Task: estimate the hybrid DFT (HSE06) result for HgSnSe (Cmme) ((001) plane strained biaxially by +1%).
Answer: density of states within about 0.2 eV of the Fermi level 0.087 states/eV per atom

Q: What does DFT (PBEsol) give for Ga₄N₃P (P3m1)?
A: The density of states within about 0.2 eV of the Fermi level is 0.057 states/eV per atom.

Q: What does hybrid DFT (HSE06) give for LaB2C2 (I4/mcm) (on the lattice of YB2C2)?
A: The density of states within about 0.2 eV of the Fermi level is 0.131 states/eV per atom.

Q: What does DFT (PBEsol) give for WVCSi (Pmm2)?
A: The density of states within about 0.2 eV of the Fermi level is 0.566 states/eV per atom, the mean Fermi velocity is 2.777 10⁵ m/s, the shear modulus (Hill average) is 101.1 GPa, the Young's modulus (Hill average) is 265.8 GPa, the Drude plasma energy (mean over directions) is 3.472 eV and the resistivity times mean free path, ρλ (mean over directions) is 14.72 10⁻¹⁶ Ω m².

Task: estimate the DFT (PBEsol) result for CaAg₂In (Fm-3m) (same cell size and shape as YAg₂In).
Answer: density of states within about 0.2 eV of the Fermi level 0.424 states/eV per atom, Drude plasma energy (mean over directions) 6.306 eV and resistivity times mean free path, ρλ (mean over directions) 11.21 10⁻¹⁶ Ω m²

Task: estimate the hybrid DFT (HSE06) result for VIr₂Rh (P4/mmm).
Answer: density of states within about 0.2 eV of the Fermi level 0.338 states/eV per atom, mean Fermi velocity 6.665 10⁵ m/s, shear modulus (Hill average) 234.0 GPa, Young's modulus (Hill average) 572.5 GPa, elastic constant C11 588.6 GPa and elastic constant C12 214.2 GPa

Q: What does DFT (PBEsol) give for TaO (tantalum(II) oxide) (P4/nmm)?
A: The density of states within about 0.2 eV of the Fermi level is 0.608 states/eV per atom and the mean Fermi velocity is 4.025 10⁵ m/s.

Task: estimate the mTASK result for MoCu₄Al₃ (P4/mmm).
Answer: density of states within about 0.2 eV of the Fermi level 0.446 states/eV per atom

Q: What does rMS-RPBEl give for Ru₆ZnSi (P4/mmm) (same cell size and shape as Fe₆ZnSi)?
A: The density of states within about 0.2 eV of the Fermi level is 0.898 states/eV per atom.

Q: What does vdW-DF-cx give for WCdInF₆ (P312) (remark: doubtful: a missing or small moment may come from starting with too little spin, or none)?
A: The density of states within about 0.2 eV of the Fermi level is 1.346 states/eV per atom.

Q: What does DFT (PBEsol) give for InAu₂Sb (R-3m) ([1-100] axis strained by +2.4%, remaining dimensions unchanged)?
A: The density of states within about 0.2 eV of the Fermi level is 0.444 states/eV per atom, the mean Fermi velocity is 10.84 10⁵ m/s, the energy relative to the unstrained cell is 4.956 meV/atom and the uniaxial stress, positive in tension is 2.857 GPa.

Task: estimate the vdW-DF3-opt1 result for BaHgZn₂Ga (Imm2) (pressurized to 2 GPa).
Answer: density of states within about 0.2 eV of the Fermi level 0.569 states/eV per atom

Experimentally, FeGe (P6/mmm) has an ordered moment of 1.6 μB (single crystal, for Fe, 4.2 K, single-crystal neutron diffraction).
Q: What does r2SCAN+SOC give for hexagonal FeGe (P6/mmm)?
A: The density of states within about 0.2 eV of the Fermi level is 0.513 states/eV per atom, the largest spin moment on one atom is 2.398 μB and the largest orbital moment on one atom, in size is 0.048 μB.

Task: estimate the DFT (LDA) result for MgNbCuNi (F-43m).
Answer: density of states within about 0.2 eV of the Fermi level 0.427 states/eV per atom and mean Fermi velocity 2.818 10⁵ m/s

Experiment gives unstrained Co2MnGa (L21, Fm-3m) an ordered moment of 3 μB (for Mn).
Task: estimate the hybrid DFT (HSE06) result for full-Heusler Co₂MnGa ((111) plane strained biaxially by +2%).
Answer: density of states within about 0.2 eV of the Fermi level 0.247 states/eV per atom, spin polarisation near the Fermi level 0.87 % and largest spin moment on one atom 4.046 μB

Task: estimate the DFT (r2SCAN) result for SnCGeSi₅ (Pmm2) (shear strain of +2.25% between the [001] and [010] directions).
Answer: density of states within about 0.2 eV of the Fermi level 0.060 states/eV per atom, energy relative to the unstrained cell 2.266 meV/atom and shear stress 1.688 GPa